Computed values

| compound | symmetry | functional | remark | result | experimental value |
|---|---|---|---|---|---|
| Ba3Nb2O9Zr | P4/mmm | MACE-MPA-0 (machine-learned potential) | - | Voigt–Reuss–Hill shear modulus 75.64 GPa; polycrystalline Young's modulus (Hill) 195.0 GPa; elastic stiffness coefficient c11 287.8 GPa; elastic stiffness coefficient c12 88.47 GPa; elastic stiffness coefficient c13 87.97 GPa; elastic stiffness coefficient c33 282.4 GPa | - |
| HfO8SiZr2 | Pmmm | SevenNet-l3i5 (machine-learned potential) | - | Voigt–Reuss–Hill shear modulus 71.89 GPa; polycrystalline Young's modulus (Hill) 195.3 GPa; VRH Poisson's ratio 0.358; isotropic aggregate VP 7.365 km/s; isotropic aggregate VS 3.462 km/s; Debye temperature derived from elastic moduli 507.8 K | - |
| Zr2Co2BiSb | R3m | PET-OMat-S (machine-learned potential) | - | Voigt–Reuss–Hill shear modulus 74.70 GPa; polycrystalline Young's modulus (Hill) 184.9 GPa; elastic stiffness coefficient c11 209.3 GPa; elastic stiffness coefficient c12 61.88 GPa; elastic stiffness coefficient c13 77.70 GPa; elastic stiffness coefficient c33 204.3 GPa | - |
| AsHZn2 | P4/mmm | PET-OMAD-S (machine-learned potential) | - | Voigt–Reuss–Hill shear modulus 29.76 GPa; polycrystalline Young's modulus (Hill) 79.81 GPa; elastic stiffness coefficient c11 122.8 GPa; elastic stiffness coefficient c12 80.31 GPa; elastic stiffness coefficient c13 41.86 GPa; elastic stiffness coefficient c33 179.9 GPa | - |
| BiSbSe2Te | R3m | PBE+D3(BJ) | - | Voigt–Reuss–Hill shear modulus 25.14 GPa; polycrystalline Young's modulus (Hill) 62.34 GPa; elastic stiffness coefficient c11 86.32 GPa; elastic stiffness coefficient c12 22.06 GPa; elastic stiffness coefficient c13 26.31 GPa; elastic stiffness coefficient c33 48.46 GPa | - |
| antifluorite magnesium germanide | Fm-3m | DFT-r2SCAN | - | Voigt–Reuss–Hill shear modulus 48.82 GPa; polycrystalline Young's modulus (Hill) 113.8 GPa; elastic stiffness coefficient c11 124.0 GPa; elastic stiffness coefficient c12 23.00 GPa; elastic stiffness coefficient c44 47.75 GPa | shear modulus = 46.8 GPa (Voigt average from measured stiffnesses), C11 = 117.9 GPa, C12 = 23 GPa, C44 = 46.5 GPa (sound velocities) |
| S | P3121 | DFT (LDA) | - | Voigt–Reuss–Hill shear modulus 11.81 GPa; polycrystalline Young's modulus (Hill) 30.39 GPa; elastic stiffness coefficient c11 21.49 GPa; elastic stiffness coefficient c12 9.66 GPa; elastic stiffness coefficient c13 23.24 GPa | S (Fddd): Young's modulus = 19.5 GPa; S (amorphous, glassy): shear modulus = 2.1 GPa (273 K) |
| HfTaSi | Pnma | PET-OMat-S (machine-learned potential) | - | Voigt–Reuss–Hill shear modulus 87.76 GPa; polycrystalline Young's modulus (Hill) 224.4 GPa; VRH Poisson's ratio 0.279; isotropic aggregate VP 4.860 km/s; isotropic aggregate VS 2.693 km/s; Debye temperature derived from elastic moduli 342.5 K | - |
| Al3GaLi2 | Pmmm | PET-OMat-S (machine-learned potential) | - | Voigt–Reuss–Hill shear modulus 21.26 GPa; polycrystalline Young's modulus (Hill) 55.07 GPa | - |
| L12 FeNi3 | Pm-3m | SevenNet-l3i5 (machine-learned potential) | - | Voigt–Reuss–Hill shear modulus 85.63 GPa; polycrystalline Young's modulus (Hill) 224.3 GPa; elastic stiffness coefficient c11 266.0 GPa; elastic stiffness coefficient c12 161.7 GPa; elastic stiffness coefficient c44 119.4 GPa; VRH Poisson's ratio 0.310 | C11 = 246 GPa (298 K), C12 = 148 GPa (298 K), C44 = 124 GPa (298 K) |
| N7Nb5TaTi | I4mm | PET-OMat-S (machine-learned potential) | - | Voigt–Reuss–Hill shear modulus 112.8 GPa; polycrystalline Young's modulus (Hill) 299.9 GPa; elastic stiffness coefficient c11 471.7 GPa; elastic stiffness coefficient c12 308.7 GPa; elastic stiffness coefficient c13 143.2 GPa; elastic stiffness coefficient c33 517.1 GPa | - |
| Ag2Co3Tm | P6/mmm | PET-OMat-S (machine-learned potential) | - | Voigt–Reuss–Hill shear modulus 53.46 GPa; polycrystalline Young's modulus (Hill) 139.5 GPa; elastic stiffness coefficient c11 200.7 GPa; elastic stiffness coefficient c12 91.84 GPa; elastic stiffness coefficient c13 65.61 GPa; elastic stiffness coefficient c33 225.8 GPa | - |
| Cd2HfO6Ti | R3 | MACE-MPA-0 (machine-learned potential) | - | Voigt–Reuss–Hill shear modulus 40.42 GPa; polycrystalline Young's modulus (Hill) 108.1 GPa; elastic stiffness coefficient c11 209.4 GPa; elastic stiffness coefficient c12 116.7 GPa; elastic stiffness coefficient c13 57.68 GPa; elastic stiffness coefficient c33 150.1 GPa | - |
| AlGaNP | R3m | DFT (LDA) | - | Voigt–Reuss–Hill shear modulus 57.44 GPa; polycrystalline Young's modulus (Hill) 147.6 GPa; elastic stiffness coefficient c11 185.7 GPa; elastic stiffness coefficient c12 73.75 GPa; elastic stiffness coefficient c13 62.61 GPa; elastic stiffness coefficient c33 271.3 GPa | - |
| Sn3N4 | P31c | DFT-PBE | - | Voigt–Reuss–Hill shear modulus 44.19 GPa; polycrystalline Young's modulus (Hill) 117.0 GPa; elastic stiffness coefficient c11 171.4 GPa; elastic stiffness coefficient c12 82.95 GPa; elastic stiffness coefficient c13 76.63 GPa | Sn3N4 (γ, spinel, Fd-3m): shear modulus = 64 GPa (nanoindentation) |
| Pd (palladium) | Fm-3m | SevenNet-l3i5 (machine-learned potential) | - | Voigt–Reuss–Hill shear modulus 53.12 GPa; polycrystalline Young's modulus (Hill) 144.0 GPa; elastic stiffness coefficient c11 203.9 GPa; elastic stiffness coefficient c12 147.2 GPa; elastic stiffness coefficient c44 80.79 GPa | shear modulus = 43 GPa (polycrystal), Young's modulus = 112 GPa (fcc, 298 K), C11 = 234 GPa, C12 = 176.04 GPa (single crystal, 300 K), C44 = 71.6 GPa (fcc) |
| BN (boron nitride) | P-6m2 | rev-vdW-DF2 | - | Voigt–Reuss–Hill shear modulus 96.28 GPa; polycrystalline Young's modulus (Hill) 234.9 GPa; elastic stiffness coefficient c11 888.9 GPa; elastic stiffness coefficient c12 201.1 GPa; elastic stiffness coefficient c13 -0.68 GPa | BN (cubic, F-43m): shear modulus = 405 GPa (polycrystal, 298 K); BN (hexagonal, P63/mmc): Young's modulus = 33.78 GPa (ceramic, 298 K, hot-pressed, perpendicular to pressing) |
| As2CrMn | P-3m1 | SevenNet-l3i5 (machine-learned potential) | - | Voigt–Reuss–Hill shear modulus 50.07 GPa; polycrystalline Young's modulus (Hill) 128.8 GPa; elastic stiffness coefficient c11 167.4 GPa; elastic stiffness coefficient c12 94.86 GPa; elastic stiffness coefficient c13 58.52 GPa; elastic stiffness coefficient c33 153.6 GPa | - |
| HfN4Nb2Ti | P2/m | PET-OMat-S (machine-learned potential) | - | Voigt–Reuss–Hill shear modulus 116.2 GPa; polycrystalline Young's modulus (Hill) 306.0 GPa; VRH Poisson's ratio 0.317; isotropic aggregate VP 6.958 km/s; isotropic aggregate VS 3.605 km/s; Debye temperature derived from elastic moduli 542.4 K | - |
| AlNi6Pt | P4/mmm | EAM (force field) | - | Voigt–Reuss–Hill shear modulus 58.33 GPa; polycrystalline Young's modulus (Hill) 156.1 GPa; elastic stiffness coefficient c11 206.6 GPa; elastic stiffness coefficient c12 141.8 GPa; elastic stiffness coefficient c13 136.8 GPa; elastic stiffness coefficient c33 199.8 GPa | - |
| TaN (tantalum nitride) | P63mc | PET-MAD-S 1.6 (machine-learned potential) | - | Voigt–Reuss–Hill shear modulus 87.03 GPa; polycrystalline Young's modulus (Hill) 235.8 GPa; elastic stiffness coefficient c11 350.9 GPa; elastic stiffness coefficient c12 215.9 GPa; elastic stiffness coefficient c13 173.2 GPa; elastic stiffness coefficient c33 671.2 GPa | TaN (hexagonal): Young's modulus = 590 GPa |
| KF | Fm-3m | DFT (LDA) | - | Voigt–Reuss–Hill shear modulus 21.15 GPa; polycrystalline Young's modulus (Hill) 54.64 GPa; elastic stiffness coefficient c11 96.49 GPa; elastic stiffness coefficient c12 17.37 GPa; elastic stiffness coefficient c44 13.52 GPa | shear modulus = 16.4 GPa (single crystal, Voigt-Reuss-Hill average of single-crystal constants), Young's modulus = 41 GPa, C11 = 64.9 GPa (cubic, single crystal, 295 K), C12 = 14.6 GPa (NaCl type, single crystal, 298 K), C44 = 12.32 GPa (cubic, single crystal, 295 K) |
| SnGe | F-43m | DFT-PBE | - | Voigt–Reuss–Hill shear modulus 28.78 GPa; polycrystalline Young's modulus (Hill) 70.51 GPa; elastic stiffness coefficient c11 70.68 GPa; elastic stiffness coefficient c12 28.74 GPa; elastic stiffness coefficient c44 35.59 GPa; VRH Poisson's ratio 0.225 | - |
| CuRh | Pm-3m | PET-OMat-S (machine-learned potential) | - | Voigt–Reuss–Hill shear modulus 35.86 GPa; polycrystalline Young's modulus (Hill) 100.6 GPa; elastic stiffness coefficient c11 173.9 GPa; elastic stiffness coefficient c12 172.8 GPa; elastic stiffness coefficient c44 117.0 GPa; VRH Poisson's ratio 0.403 | - |
| body-centered tetragonal carbon | - | GFN1-xTB (tight binding) | - | Voigt–Reuss–Hill shear modulus 429.7 GPa; polycrystalline Young's modulus (Hill) 999.0 GPa; elastic stiffness coefficient c11 1035 GPa; elastic stiffness coefficient c12 230.7 GPa; elastic stiffness coefficient c13 168.9 GPa; elastic stiffness coefficient c33 1239 GPa | C (diamond, Fd-3m): shear modulus = 535 GPa (isotropic average), Young's modulus = 1143 GPa (CVD) |
| NbNi2Zr | Pm | PET-OMat-S (machine-learned potential) | - | Voigt–Reuss–Hill shear modulus 46.48 GPa; polycrystalline Young's modulus (Hill) 127.0 GPa; VRH Poisson's ratio 0.366; isotropic aggregate VP 5.256 km/s; isotropic aggregate VS 2.415 km/s; Debye temperature derived from elastic moduli 323.5 K | - |
| AsIn2P | Pm | PET-OMat-S (machine-learned potential) | - | Voigt–Reuss–Hill shear modulus 28.41 GPa; polycrystalline Young's modulus (Hill) 72.22 GPa; VRH Poisson's ratio 0.271; empirical Vickers hardness estimate 4.290 GPa; isotropic aggregate VP 4.266 km/s; isotropic aggregate VS 2.391 km/s | - |
| CuHfSb3Ti | Pmm2 | PET-OMat-S (machine-learned potential) | - | Voigt–Reuss–Hill shear modulus 44.16 GPa; polycrystalline Young's modulus (Hill) 114.0 GPa; VRH Poisson's ratio 0.291; isotropic aggregate VP 4.152 km/s; isotropic aggregate VS 2.254 km/s; Debye temperature derived from elastic moduli 272.0 K | - |
| InGaSbAs | Pmm2 | PET-MAD-S 1.6 (machine-learned potential) | - | Voigt–Reuss–Hill shear modulus 27.97 GPa; polycrystalline Young's modulus (Hill) 70.98 GPa; VRH Poisson's ratio 0.269; empirical Vickers hardness estimate 4.223 GPa; isotropic aggregate VP 3.999 km/s; isotropic aggregate VS 2.249 km/s | - |
| Al5As2P3 | I-4m2 | GFN1-xTB (tight binding) | - | Voigt–Reuss–Hill shear modulus 34.38 GPa; polycrystalline Young's modulus (Hill) 88.44 GPa; elastic stiffness coefficient c11 122.8 GPa; elastic stiffness coefficient c12 30.68 GPa; elastic stiffness coefficient c13 53.84 GPa; elastic stiffness coefficient c33 97.86 GPa | - |
| BaCd10Sr | P6/mmm | PET-OMAD-S (machine-learned potential) | - | Voigt–Reuss–Hill shear modulus 23.77 GPa; polycrystalline Young's modulus (Hill) 60.99 GPa; elastic stiffness coefficient c11 72.37 GPa; elastic stiffness coefficient c12 28.37 GPa; elastic stiffness coefficient c13 32.80 GPa; elastic stiffness coefficient c33 93.16 GPa | - |
| AsGaIn2Sb2 | Imm2 | DFT-PBEsol | doubtful | Voigt–Reuss–Hill shear modulus 24.72 GPa; polycrystalline Young's modulus (Hill) 63.43 GPa; VRH Poisson's ratio 0.283; empirical Vickers hardness estimate 3.733 GPa; isotropic aggregate VP 3.803 km/s; isotropic aggregate VS 2.093 km/s | - |